Computed values

crystal; symmetry; theory; remark; average volume per atom [Å³/atom]; experiment
La3Al2Sn2; Immm; MACE-MPA-0 (machine-learned potential); -; 28.9; -
Hf3TiS4Se4; Pm; SevenNet-0+D3(BJ) (machine-learned potential); -; 21.8; -
MnFe2Ni; I4/mmm; GGA-PBEsol; doubtful; 10.7; -
MoCo8; I4/mmm; EAM (force field); doubtful: it relaxed to a cell whose proportions differ from the given one's by over 8%; 11.7; -
PtSe; Fm-3m; GGA-PBEsol; -; 17.7; -
Nb2Se; P4/nmm; GFN1-xTB (tight binding); doubtful: it relaxed to a cell whose proportions differ from the given one's by over 8%; 17.4; Nb2Se (C2/m): volume = 18.51 Å³/atom (diffraction)
La3Al5SnO14; P321; GGA-PBEsol; -; 12.6; -
Ti2Nb2Mo5; Immm; GGA-PBEsol; -; 15.8; -